Simulation summary

[r²SCAN+rVV10] Pt2S3 (space group R-3m, #166): cell parameter a = 3.575 Å, lattice parameter c = 48.73 Å
[PBEsol] Mn2Fe3Al4, film, in (10-10) orientation,, thickness ≈ 14 Å, indices referred to the ordered cell: cell parameter a = 4.075 Å, lattice constant b = 7.405 Å, average nearest-neighbor distance ⟨d_NN⟩ = 2.390 Å, distance between the outermost atomic planes = 12.99 Å
[r²SCAN] Pd13Si2 (space group P-1, #2): cell parameter a = 5.011 Å, lattice constant b = 6.453 Å, lattice parameter c = 7.464 Å
[r²SCAN] cubic double perovskite Sr2AlTaO6, zinc replacing aluminum, substituted fraction x = 1/4: cell parameter a = 7.825 Å, average distance from the impurity site to the 6 nearest atoms = 1.985 Å, volumetric strain based on volume per atom = 1.481 %
[PBEsol] TaNiGa, film, in (110) orientation,, with a thickness of about 12 Å: cell parameter a = 4.029 Å, lattice constant b = 10.19 Å, average nearest-neighbor distance ⟨d_NN⟩ = 2.475 Å, distance between the outermost atomic planes = 10.49 Å
[r²SCAN] Ga7P6As (space group R3, #146), sulfur replacing phosphorus (site 1 of 2), substituted fraction x = 1/12: cell parameter a = 10.26 Å, lattice parameter c = 9.521 Å, average distance from the impurity site to the 4 nearest atoms = 2.451 Å, volumetric strain based on volume per atom = 0.393 %
[r²SCAN] Sn5Ge7 (space group P3), As substituting for Ge (next to 1 Ge and 3 Sn), 1 in 21: cell parameter a = 7.395 Å, lattice parameter c = 7.059 Å, average distance from the impurity site to the 4 nearest atoms = 2.629 Å, volumetric strain based on volume per atom = 0.367 %
[r²SCAN] Ag3VTe4 (space group P-43m, #215), platinum replacing silver, substituted fraction x = 1/12: cell parameter a = 6.374 Å, average distance from the impurity site to the 4 nearest atoms = 2.599 Å, volumetric strain based on volume per atom = -1.617 %
[r²SCAN+rVV10] alpha-GeSe (space group Pnma), Pt substituting for Ge, 6.25% Pt: cell parameter a = 10.74 Å, lattice constant b = 3.847 Å, lattice parameter c = 4.551 Å, average distance from the impurity site to the 3 nearest atoms = 2.435 Å, volumetric strain based on volume per atom = -1.175 %
[r²SCAN] alpha-quartz GeO2: cell parameter a = 4.988 Å, lattice parameter c = 5.675 Å [experiment: a = 4.987, c = 5.652 Å (alpha-quartz type, 300 K, diffraction)]
[r²SCAN] WC-type WN, magnesium replacing tungsten, substituted fraction x = 1/18: cell parameter a = 2.862 Å, lattice parameter c = 2.879 Å, average distance from the impurity site to the 6 nearest atoms = 2.204 Å, volumetric strain based on volume per atom = -0.342 %
[r²SCAN] Ga2AlPAs2 (space group P3m1, #156), beryllium replacing aluminum (next to 1 As and 3 P), substituted fraction x = 1/8: cell parameter a = 3.943 Å, lattice parameter c = 19.36 Å, average distance from the impurity site to the 4 nearest atoms = 2.280 Å, volumetric strain based on volume per atom = -1.097 %